Computed values

Crystal, Space group, Case, Functional, Remark, Result, lab value
Hf2Au, I4/mmm, -, PBEsol, -, unit-cell parameter a 3.208 Å; cell length c 11.54 Å; density ρ 15.49 g cm⁻³; mean nearest-neighbour distance 2.938 Å; closest atom–atom distance 2.938 Å, "a = 3.231, c = 11.606 Å (diffraction)"
GaAl2As3, P3m1, "neutral Al vacancy (site 2 of 2), 24-atom cell", PBEsol, -, average outward breathing displacement of the defect's nearest neighbours -0.223 Å; maximum change in position of a host atom 0.315 Å, -
InGa2Sb2Bi, P3m1, "(11-20) slab, 4.5 Å thick layer", PET-OMAD-S (machine-learned potential), -, E_surf 0.38 J/m², -
hexagonal tungsten carbide, P-6m2, "(11-20) slab, 5.8 Å thick layer", PBE, -, work function Φ 4.65 eV, WC (P-6m2): work function = 4.3 eV
ordered Sb2Se1.5Te1.5, Pm, "2D sheet, thickness of 3 layers", HSE06, doubtful, CBM depth below vacuum 5.02 eV, -
Nb2W2SSe7, P3m1, -, r2SCAN, -, N(E) within ~0.4 eV of E_F 0.366 states/eV per atom, -
ordered In0.75Ga0.25Se, I-42m, -, PET-OMAD-S (machine-learned potential), -, mean atomic volume 25.5 Å3/atom, -
ordered Zr0.75Ti0.25N, P4/mmm, at a (001) biaxial strain of +0.75%, PBE, -, unit-cell parameter a 3.228 Å; cell length c 9.014 Å, -
wurtzite aluminium phosphide, -, "arsenic dopant on a phosphorus site, site fraction 1/18", PBEsol, -, theoretical largest spacing between adjacent energy levels near the Fermi level 1.811 eV; theoretical highest occupied to lowest unoccupied eigenvalue gap 1.811 eV, undoped AlP (phase not stated): band gap = 2.45 eV (approximate)
Al4GaB7N12, P3m1, -, PBEsol, -, ΔH_f -0.96 eV/atom, -
BeGeAsP, Pm, "neutral Be-on-Ge antisite (site 2 of 2), 32-atom cell, from the pure elements", PBE, -, defect formation energy 0.37 eV, -
Ta2NbMo4, Fmm2, "W substituting for Mo (site 3 of 4), 25% W", PBE, -, unit-cell parameter a 3.213 Å; b lattice parameter 4.608 Å; cell length c 31.73 Å; mean dopant–neighbour distance over the 14 closest atoms 2.968 Å; relative variation of the volume per atom 0.203 %, -
marcasite-type ruthenium diantimonide, -, "(010) slab, 10.0 Å thick layer", LAK, doubtful: it includes the strain energy of another functional's geometry, E_surf 0.91 J/m², -
RhCo, P63/mmc, "(10-10) slab, 9.1 Å thick layer", WC, -, theoretical E_gap 0.00 eV, -
CdIn2O4 (cadmium indate), I41/amd, "phosphorus dopant on an oxygen site, site fraction 1/16", HSEsol, -, theoretical largest spacing between adjacent energy levels near the Fermi level 0.354 eV; theoretical highest occupied to lowest unoccupied eigenvalue gap 0.000 eV, -
InGaSeTe, P3m1, "2D sheet, thickness of 3 layers", HSE06@PBE, -, theoretical E_g (direct) 1.414 eV, -
WMo2Si6, Immm, "(010) slab, 7.8 Å thick layer", RPBE, -, work function Φ 4.38 eV, -
Al3InGa4As8, R3m, -, PBEsol, -, density ρ 4.757 g cm⁻³; mean nearest-neighbour distance 2.465 Å; unit-cell parameter a 8.091 Å; cell length c 19.84 Å; mean separation ⟨d⟩ between indium and its 4 closest neighbors 2.578 Å; mean separation ⟨d⟩ between aluminum and its 4 closest neighbors 2.462 Å, -
Ir (iridium), -, "copper substitutional, site fraction 1/27", WC, -, N(E) within ~0.4 eV of E_F 1.011 states/eV per atom, -
CrSi, P213, -, PBEsol, -, mean atomic volume 11.8 Å3/atom, volume = 12.33 Å³/atom (diffraction)
Th2Ni17, P63/mmc, "neutral vacancy on the thorium sublattice (20-fold site), 38-atom host supercell, Th-rich regime", r2SCAN, -, defect formation energy 5.65 eV, -
AlInGa2O6, R3, -, MACE-MPA-0 (machine-learned potential), -, G_Hill 82.63 GPa; aggregate Young's modulus Y (VRH) 215.9 GPa; elastic stiffness coefficient c11 332.0 GPa; elastic stiffness coefficient c12 152.4 GPa; elastic stiffness coefficient c13 108.4 GPa; elastic stiffness coefficient c33 285.4 GPa, -
ZrPtGe, F-43m, "titanium dopant on a zirconium site, site fraction 1/8", PBEsol, -, unit-cell parameter a 6.108 Å; mean dopant–neighbour distance over the 4 closest atoms 2.579 Å; relative variation of the volume per atom -1.229 %, -
Ti4Nb2C3N3, Pm, -, PBEsol, -, mean atomic volume 10.0 Å3/atom, -
LaPd2Zn, P63/mmc, "neutral carbon at an interstitial site, periodic cell with 32 atoms", PBEsol, -, N(E) within ~0.4 eV of E_F 0.453 states/eV per atom, -
LaYO3, P3m1, "(11-20) surface, 7.6 Å film", vdW-DF-cx, -, IP 4.30 eV, -
Ge8S4Te3Se, Cm, -, rev-vdW-DF2, -, ΔH_f -0.22 eV/atom, -
YInN2, P4/mmm, "(110) slab, 4.8 Å thick layer", PBE, doubtful: it includes the strain energy of another functional's geometry, E_surf 0.72 J/m², -
ferroelectric orthorhombic hafnia, -, "(100) slab, 10.5 Å thick layer", PBEsol, doubtful: it includes the strain energy of another functional's geometry, E_surf 1.58 J/m², -
Ga3SbAs2, P3m1, "(11-20) slab, 6.3 Å thick layer", HSEsol, -, IP 5.30 eV, -
SnSSe, Cm, "sheet, 2 layers", HSE06@PBE, -, theoretical E_g (direct) 1.450 eV, -
Zr3PtS4Te4, Pm, "Cl substituting for S (site 1 of 4), 1 in 8", r²SCAN+D3(BJ), -, ΔE_sub -0.40 eV, -